Computed values

| Compound | Symmetry | System | experimental value | Theory | Calculated energy gap [eV] |
|---|---|---|---|---|---|
| AlF3 | P6_322 | - | AlF3 (R-3c): band gap 11.0 eV (approximate value) | DD-r2SCANH | 14.76 |
| SOF2 | Pmn2_1 | - | - | r2SCAN+rVV10 | 5.42 |
| CdZnGeSiAs4 | I-4 | - | - | HSE06 | 1.06 |
| MgWO4 | Cmmm | - | MgWO4 (wolframite, P2/c): band gap 4.06 eV (direct, optical absorption) | DD-r2SCANH with spin-orbit coupling | 3.46 |
| TlBaPbBiAsF5 | P3m1 | - | - | HSE06 | 0.00 |
| Hf4BN3 | Pm-3m | - | - | r2SCAN | 0.00 |
| AgCuMgGeTe4 | I-4 | - | - | r2SCAN+rVV10 | 0.53 |
| Mg2Hf3O8 | P4_332 | - | - | r2SCAN0 | 7.71 |
| CsRb2Ag2GaS4 | P2_1/c | - | - | r2SCAN+rVV10 | 2.52 |
| CuAu2TaSe4 | P-42m | - | - | HSE06 | 1.44 |
| NaAu | Fm-3m | - | - | r2SCANh | 1.61 |
| GaAlO3 | R-3 | - | GaAlO3 (alloy, R-3c): band gap 6.45 eV (film, XPS energy-loss onset) | G0W0 with spin-orbit coupling | 7.13 |
| (NO2)B2F7 | C2 | - | - | HSE06 | 6.22 |
| Ag4S5 | P3m1 | without spin polarization | - | r2SCAN+rVV10 | 0.00 |
| NaRuO3 | Pnma | - | - | HSE06 | 1.37 |
| HfSnO4 | Pc | - | - | DD-RSH-CAM with spin-orbit coupling | 5.83 |
| 1T-PtS2 | P-3m1 | - | band gap 0.7 eV (powder, quoted from Hulliger) | r2SCAN+rVV10 | 0.77 |
| TlBa3In2O3 | Pmma | - | - | r2SCAN | 0.00 |
| Li2CuBN2 | P42/mnm | - | - | HSE06 | 3.33 |
| CaPtO3 | R-3 | - | - | HSE06 | 3.43 |
| Ga2OSe2 | Cmc2_1 | - | - | HSE06 | 3.20 |
| BHS | R3m | - | - | HSE06 | 4.77 |
| KY2CuO4 | P-3m1 | - | - | r2SCAN | 3.01 |
| Sr2Br3F13 | P-1 | - | - | PBE0 | 6.12 |